We ran r²SCAN on monoclinic palladium aluminum germanide Pd2AlGe (P21/m) and found that its cell volume per atom is 15.7 A^3/atom.
We ran r²SCAN on tetragonal lanthanum rhenium osmium silicide LaReOsSi2 (I-4m2) and found that its formation energy from the elements is -0.59 eV/atom.
We ran r²SCAN on rhombohedral C4 Hf5 N1 (R-3m) and found that its theoretical band gap is 0.00 eV.
When rhombohedral hafnium tin oxide HfSnO3 (R-3) is calculated with r2SCAN+rVV10, the formation energy from the elements is -2.75 eV/atom.
When the (2-1-11) surface of Mg12Cu2Zn7 (P-3) is calculated with r²SCAN, the γ_surf is 0.80 J m⁻².
When a (10-1) slab of monoclinic Bi10 Cu12 Gd1 S36 Sc1 Sr12 (Pm) is calculated with r²SCAN (remark: may be polar), the γ_surf is 0.54 J m⁻².
We ran r²SCAN on tetragonal ordered Hf0.5Zr0.5N (P4/mmm) and found that its bulk modulus B0 is 273 GPa.
When a (0001) slab of trigonal Au2 C6 Cl4 Ti9 (P-31m) is calculated with r²SCAN (remark: on (0001), next to Au), the dissociative adsorption barrier of gas-phase H2O (r2SCAN) is 2.01 eV, the ΔE‡_diss(H2O*, r²SCAN) is 2.35 eV and the TS energy for H2O bond scission calculated with the r2SCAN meta-GGA is 2.01 eV.
When tetragonal silver zinc aluminum telluride AgZn2AlTe4 (P-42m) is calculated with r2SCAN+rVV10, the net magnetic moment μ is 0.00 μ_B/atom.
We ran r2SCAN+rVV10 on tetragonal barium mercury zinc telluride BaHg2ZnTe4 (I-42m) and found that its formation energy from the elements is -0.67 eV/atom.
We ran r2SCAN+U+rVV10 on orthorhombic lithium nickel scandium oxide LiNi2ScO4 (Cmmm) and found that its volumetric mass density is 5.16 g/cm^3 and its formation energy with respect to competing phases is 37 meV per atom.
We ran the study of a defect in DD-RSH-CAM (with r2SCAN+rVV10's lattice and size correction) on interstitial H in GaOF (Pnma) and found that its depth of the hydrogen interstitial donor level below the conduction band edge, from DD-RSH-CAM is 1.18 eV, its DD-RSH-CAM acceptor transition level of the defect relative to the valence band maximum is 6.47 eV, its distance of the deepest charge transition level from the closer band edge, calculated with DD-RSH-CAM is 1.18 eV and its ΔE_form(H_i, q = +1, EF = E_VBM) from DD-RSH-CAM with a H2(g) reservoir is -4.29 eV.
We ran r²SCAN on a (100) slab of orthorhombic zinc cobalt selenide Zn3CoSe4 (Pmc21) and found that its γ_surf is 0.45 J m⁻².
When the (011) surface of NiCrO4 (Cmcm) (on: cation) is calculated with r2SCAN+U, the H2O adsorption energy at a metal or metalloid cation site is -1.11 eV, the NH3 adsorption energy at a metal or metalloid cation site is -1.42 eV and the adsorption energy difference (H2O minus NH3) at a metal or metalloid cation site is 0.31 eV.
When monoclinic C4 N1 Nb1 Ta1 Ti3 (Cm) is calculated with r²SCAN, the formation energy with respect to competing phases is 35 meV per atom, the cohesive energy per atom is 7.43 eV/atom and the total density of states (TDOS) at EF is 0.29 per eV per atom.
When Ba2PtZrO6 (Fm-3m) is calculated with r2SCAN+rVV10, the formation energy from the elements is -2.76 eV/atom.
When PbO (Pbcm) is measured, the band gap is 2.7 eV (orthorhombic, indirect) and the density is 9.64 g/cm³ (massicot (orthorhombic)). When PbO (P4/nmm) is measured, the smallest direct gap is 2.84 eV (300 K, optical absorption). We ran HSEsol on β-PbO (Pbcm) and found that its theoretical minimum direct band gap is 3.41 eV, its theoretical E_gap with SO coupling is 2.88 eV and its volumetric mass density is 9.47 g/cm^3.
We ran r2SCAN+rVV10 on monoclinic magnesium cadmium telluride Mg2CdTe3 (Cc) and found that its hydrogenic donor ionization energy ED is 39.2 meV, its effective donor Bohr radius aD is 22.6 Å and its static dielectric constant for point-charge screening is 8.1.
We ran r²SCAN on tetragonal scandium chromium oxide Sc2CrO6 (I-42m) and found that its modulus of rigidity is 58 GPa and its Young's modulus is 156 GPa.
When cubic intermetallic Sc4Mg23 (F-43m) is calculated with r²SCAN, the volumetric mass density is 1.96 g/cm^3, the formation energy with respect to competing phases is 32 meV per atom and the total density of states (TDOS) at EF is 0.50 per eV per atom.
We ran band alignment (HSE06, as a correction to r2SCAN) on a (121) slab of monoclinic lutetium scandium aluminum oxide LuScAl2O6 (P21/m) (against: InP) and found that its barrier height for electron injection from InP (HSE06) is 2.89 eV, its valence-band discontinuity ΔEv seen by holes from InP (HSE06 hybrid functional) is 2.55 eV and its HSE06 limiting barrier height from InP at the most stable surface is 2.55 eV.
When orthorhombic yttrium aluminum oxide Y3AlO6 (Cmc21) is calculated with HSE, the theoretical band gap is 6.08 eV.
We ran r²SCAN on hexagonal scandium tantalum lead boride Sc3Ta2Pb2B8 (P-6m2) and found that its volumetric mass density is 8.77 g/cm^3, its formation energy with respect to competing phases is 78 meV per atom, its cohesive energy per atom is 6.29 eV/atom and its total density of states (TDOS) at EF is 0.15 per eV per atom.
We ran r2SCAN+rVV10 on KLi11Au6Sn6 (P-3m1) and found that its net magnetic moment μ is 0.00 μ_B/atom.